Computed values

- WCo2Si3 in P-4m2, +1.6% biaxial strain parallel to (001): DFT-HSE06 lattice constant a 3.893 Å, lattice constant c 5.330 Å, density 7.933 g/cm³, mean distance to the nearest neighbour 2.356 Å, shortest distance from Si to its first shell of neighbours 2.349 Å, longest distance from Si to its first shell of neighbours 2.369 Å
- ordered Al0.5Ga0.5B2 in Immm: DFT-r2SCAN lattice constant a 3.027 Å, lattice constant b 5.243 Å, lattice constant c 6.743 Å, density 4.343 g/cm³, mean distance to the nearest neighbour 1.968 Å
- CoPd2ZrSi4 in Pm: DFT-r2SCAN lattice constant a 5.707 Å, lattice constant b 3.672 Å, lattice constant c 5.813 Å, density 6.618 g/cm³, mean distance to the nearest neighbour 2.359 Å, β of the conventional cell 101.7 °
- Ta5Mo2 in C2/m: DFT-r2SCAN lattice constant a 10.33 Å, lattice constant b 3.241 Å, lattice constant c 7.310 Å, density 15.06 g/cm³, mean distance to the nearest neighbour 2.746 Å, β of the conventional cell 98.92 °
- ordered Cd0.875Zn0.125S0.75Se0.25 in P3m1: DFT-HSE06 lattice constant a 4.172 Å, lattice constant c 27.24 Å, density 4.863 g/cm³, mean distance to the nearest neighbour 2.533 Å
- C22H12N2O2S in P-1, at 3 GPa: rVV10 lattice constant a 6.655 Å, lattice constant b 10.15 Å, lattice constant c 10.33 Å, density 1.804 g/cm³, mean distance to the nearest neighbour 1.205 Å, shortest distance from O to its first shell of neighbours 1.453 Å; vs expt.: C22H12N2O2S (P-1): a = 7.175, b = 10.612, c = 10.682 Å (173.1 K, X-ray diffraction, on the paper's own axes)
- Bi2La in Cmmm: DFT-PBEsol lattice constant a 4.703 Å, lattice constant b 16.85 Å, lattice constant c 4.678 Å, density 9.979 g/cm³, mean distance to the nearest neighbour 3.327 Å
- SnCo in C2/m: DFT-r2SCAN lattice constant a 12.42 Å, lattice constant b 4.070 Å, lattice constant c 5.179 Å, density 9.165 g/cm³, mean distance to the nearest neighbour 2.544 Å, β of the conventional cell 100.5 °
- orthorhombic zirconium(IV) nitride: DFT-PBEsol lattice constant a 9.660 Å, lattice constant b 3.266 Å, lattice constant c 10.77 Å, density 6.445 g/cm³, mean distance to the nearest neighbour 2.120 Å; vs expt.: a = 9.729 Å (X-ray powder diffraction refinement, on the paper's own axes); Zr3N4 (cubic (c-Zr3N4), I-43d): density 7.15 g/cm³
- C4H4Cl2 in P-1, under an applied pressure of 6 GPa: HSE06+D3 lattice constant a 3.601 Å, lattice constant b 5.007 Å, lattice constant c 11.46 Å, density 1.997 g/cm³, mean distance to the nearest neighbour 1.202 Å, shortest distance from H to its first shell of neighbours 1.076 Å
- CsGeO6Cl in P312: DFT-HSE06 lattice constant a 4.720 Å, lattice constant c 6.806 Å, density 4.262 g/cm³, mean distance to the nearest neighbour 1.837 Å, shortest distance from Cs to its first shell of neighbours 3.017 Å, longest distance from Cs to its first shell of neighbours 3.017 Å
- Sn2BaO3 in C2/c, under an applied pressure of 0.5 GPa: DFT-HSE06 lattice constant a 5.688 Å, lattice constant b 10.81 Å, lattice constant c 8.103 Å, density 5.639 g/cm³, mean distance to the nearest neighbour 2.156 Å, shortest distance from Sn to its first shell of neighbours 2.045 Å
- Pd6SbTe2 in I4mm, -1% biaxial strain parallel to (001): DFT-r2SCAN lattice constant a 4.083 Å, lattice constant c 20.55 Å, density 9.845 g/cm³, mean distance to the nearest neighbour 2.701 Å, shortest distance from Sb to its first shell of neighbours 2.797 Å, longest distance from Sb to its first shell of neighbours 2.888 Å
- WTa2S2Se4 in P3m1: r2SCAN+D3(BJ) lattice constant a 3.353 Å, lattice constant c 19.67 Å, density 8.029 g/cm³, mean distance to the nearest neighbour 2.531 Å
- Hf2Nb3MoN6 in Amm2, -1% biaxial strain in the (001) plane: DFT-r2SCAN lattice constant a 5.519 Å, lattice constant b 2.973 Å, lattice constant c 15.65 Å, density 10.55 g/cm³, mean distance to the nearest neighbour 2.187 Å, shortest distance from Hf to its first shell of neighbours 2.219 Å
- Hg3TeSe2 in Cmc21, -3% axial strain in the [001] direction: DFT-r2SCAN lattice constant a 13.53 Å, lattice constant b 7.796 Å, lattice constant c 7.107 Å, density 7.864 g/cm³, mean distance to the nearest neighbour 2.704 Å, shortest distance from Se to its first shell of neighbours 2.680 Å